DFT results

orthorhombic InS [Pnnm] was studied in HSE06@PBE, where its computed lowest direct band-gap energy E_dir equals 2.245 eV. In experiments on InS (Pnnm), the smallest direct gap is 2.44 eV (single crystal, 300 K, optical measurements).

MnP-type ZrTe was studied in DFT-PBEsol, where its cell volume per atom equals 23.8 Å³ per atom. When it is measured, the volume is 24.20 Å³/atom (293 K, diffraction).

Within Tersoff (force field), the (11-20) surface of C3Si [R3m] (5.7 Å film) is found to have a surface energy σ of 0.09 J/m².

Within MACE-MPA-0 (machine-learned potential), Cd on the Hg site in ordered Hg0.5Zn0.5S [P3m1] (1 in 9) is found to have a ΔE_sub of -1.04 eV.

Sn3Ge2SiN8 [Pm] was studied in MACE-MPA-0+D3(BJ) (machine-learned potential), where its G_VRH equals 42.98 GPa, its E_VRH equals 118.0 GPa, its Poisson's ratio from the Hill-averaged bulk and shear moduli equals 0.372 and its Vickers hardness (empirical model) equals 6.490 GPa.

The (10-11) facet of lonsdaleite (C) [P6_3/mmc] (4.8 Å film, hydrogen-capped) was studied in DFT-PBE, where its slab thickness between the outermost non-H nuclei equals 4.751 Å and its closest contact distance among atoms other than hydrogen equals 1.529 Å.

Within PET-OMat-S (machine-learned potential), Li2AgAl(110) [F-43m] (4.4 Å film) is found to have a surface energy σ of 0.77 J/m².

Within DFT-PBEsol, rock-salt CaSe [Fm-3m] is found to have an electron band mass of 0.37 m_0.

HfCoNiSi2(100) [I-4m2] (7.5 Å film) was studied in DFT-PBE, where its average nearest-neighbor distance ⟨d_NN⟩ equals 2.322 Å, its geometric slab thickness excluding atomic radii equals 6.028 Å and its minimum nearest-neighbour distance equals 2.201 Å.

The (001) surface of Mg4ZnO5 [Immm] (22.1 Å film) was studied in DFT (LDA), where its average nearest-neighbor distance ⟨d_NN⟩ equals 2.054 Å, its geometric slab thickness excluding atomic radii equals 20.56 Å and its minimum nearest-neighbour distance equals 1.974 Å.

Within DFT-r2SCAN, CdPbSTe [R3m] is found to have a computed lowest direct band-gap energy E_dir of 1.256 eV.

WVS2Se2 [P3m1] was studied in DFT-HSE06, where its largest local magnetic moment (spin contribution) equals 1.036 μB.

Within rSCAN, the (11-20) surface of wurtzite InN [P63mc] (5.3 Å film) is found to have a CBM depth below vacuum of 4.87 eV. In the lab, InN (P63mc) shows an electron affinity of 5.7 eV.

Pb substituting for Ge in ThNi2Ge2 [I4/mmm] (under +0.75% of biaxial strain in the (001) plane (on the ordered crystal's own axes), 1 in 10) was studied in DFT-r2SCAN, where its DOS within ~0.4 eV of E_F equals 0.571 states/eV per atom.

Within DFT-PBEsol, a two-dimensional structure of SbI3 is found to have a CBM depth below vacuum of 3.92 eV.

PtSeTe(11-20) [P3m1] (3.9 Å film) was studied in DFT-PBEsol, where its surface energy σ equals 0.72 J/m².

Within DFT-PBEsol, a neutral N interstitial in LaGa2 [P6/mmm] (24-atom cell, Ga-rich) is found to have a formation enthalpy of -1.04 eV.

Within PET-OMAD-S+D3(BJ) (machine-learned potential), In substituting for Pt in Li2PtH4 [I4/mmm] (1 in 4) is found to have a ΔE_sub of 2.99 eV.

Within revTPSS, a neutral Li interstitial in MgO2 [Pa-3] (24-atom cell) is found to have a net magnetic moment of the simulation cell (spin only) of 1 μB and a largest local magnetic moment (spin contribution) of 0.137 μB.

Ag on the Pd site in Sr2Pd2In [C2/c] (8.33% Ag) was studied in DFT-PBE, where its lattice constant a equals 10.63 Å, its lattice constant b equals 6.112 Å, its lattice parameter c equals 8.433 Å, its average distance from the dopant site to its 3 nearest neighbors equals 2.863 Å and its ΔV/V (per-atom volumes) equals 0.951 %.

Within DFT-PBE, a neutral C vacancy (next to 1 Si) in GeSi2C2Sn [P3m1] (24-atom cell) is found to have a DOS within ~0.4 eV of E_F of 0.247 states/eV per atom.

orthorhombic OsB2(100) (5.8 Å film) was studied in DFT-PBE, where its surface energy σ equals 2.41 J/m².

Within PBE+D3(BJ), As on the Se site (next to 3 Nb) in NbMoSe4 [P-6m2] (6.25% As) is found to have a lattice constant a of 3.363 Å, a lattice parameter c of 12.14 Å, an average distance from the dopant site to its 3 nearest neighbors of 2.580 Å and a ΔV/V (per-atom volumes) of -1.129 %.

A neutral N vacancy (next to 2 In and 4 Sc) in YSc6InN8 [Cmmm] (32-atom cell, from the pure elements) was studied in DFT-PBE, where its formation enthalpy equals 2.05 eV.